We ran r2SCAN+rVV10 on AlAsO₃ in No. 62 and found that its net magnetization is 0.00 Bohr magnetons per atom.
We ran r2SCAN+rVV10 on Ca₃CdTe₄(210) surface in No. 215 and found that its surface energy per unit area is 0.50 J m-2.
We ran r2SCAN meta-GGA on CuAl₃As₂Se₂ in No. 115 and found that its highest principal lattice thermal conductivity (LTC) at 300 K from an r2SCAN phonon BTE calculation is 12.48 W/m·K.
We ran r2SCAN+rVV10 on the (101) surface of Li3IrIn4 in I4/mmm and found that its WF is 3.53 eV.
When Ba₃ZrRu₂O₉ in No. 194 is calculated with r2SCAN meta-GGA, the average volume per atom is 13.9 Å³ per atom. In experiments on Ba3ZrRu2O9 (P63/mmc), the volume is 13.76 Å³/atom (diffraction).
When MgZn₂Se₃ in No. 44 is calculated with DD-r2SCANH with spin-orbit coupling, the computed energy gap is 3.27 eV.
When AgCd₂InSe₄ in No. 8 is calculated with r2SCAN+rVV10, the net magnetization is 0.00 Bohr magnetons per atom.
When TaPt₆Zn in No. 123 is calculated with r2SCAN meta-GGA, the theoretical density is 19.37 g/cm^3, the E_hull (compound itself excluded from the hull) is -39 meV/atom, the cohesive energy Ec is 6.05 eV per atom and the D(EF) is 0.49 per eV per atom.
We ran r2SCAN meta-GGA on ordered LiTa₀.₇₅Nb₀.₂₅O₃ in No. 146 and found that its theoretical density is 6.75 g/cm^3, its E_hull (compound itself excluded from the hull) is 1 meV/atom and its cohesive energy Ec is 6.44 eV per atom.
When Zr₃InN in No. 63 is calculated with r2SCAN meta-GGA, the degree of current spin polarization (negative when minority-spin dominated) is 0.00 %, the smallest principal plasma frequency is 1.93 eV, the largest principal plasma frequency is 5.02 eV, the resistivity–mean free path product is 17.7 10⁻¹⁶ Ω m², the resistivity–mean free path product along the most favorable axis is 9.3 10⁻¹⁶ Ω m² and the ρλ along the worst axis is 51.1 10⁻¹⁶ Ω m².
We ran r2SCAN meta-GGA on NiZn4 in I4/m and found that its E_f is -0.14 eV per atom.
When CaMn₂O₄ marokite is calculated with time-dependent r2SCAN, the TDDFT principal electron energy-loss peak position is 36.4 eV.
We ran r2SCAN meta-GGA on Th₃PN₃ in No. 160 and found that its average volume per atom is 19.2 Å³ per atom.
When Tb₄IrAg in No. 216 (gap: HSE06) is calculated with an index that was given by hand (remark: with an index that was given by hand), the two-pitch best-focus delta of the mask is 14.9 nm, the thickness needed to block 193 nm light to OD 3 is 96 nm, the contrast for dense lines and spaces on the mask is 95.7 %, the film RI at 193 nm is 0.94 and the film extinction coefficient at 193 nm is 1.17.
We ran r2SCAN+rVV10 on Sn3Te2Se in Pnma and found that its theoretical density is 6.24 g/cm^3, its E_hull (compound itself excluded from the hull) is 17 meV/atom and its cohesive energy Ec is 3.35 eV per atom.
When BaMg₆Zn₂ in No. 10 is calculated with vdW-DF-cx, the E_f is -0.01 eV per atom.